{"compound": "cesium hexachlorouranate(IV) (Cs₂UCl₆)", "space_group": "P3̄m1", "method": "DFT-PBEsol", "volume [Å³ per atom]": 32.0, "expt.": "volume 32.61 Å³/atom (diffraction)"}
{"compound": "HfNi₂Si₂Ti", "space_group": "R3m", "system": "biaxial ε_∥ = -1%, (0001) plane", "method": "DFT-PBEsol", "volume [Å³ per atom]": 14.6}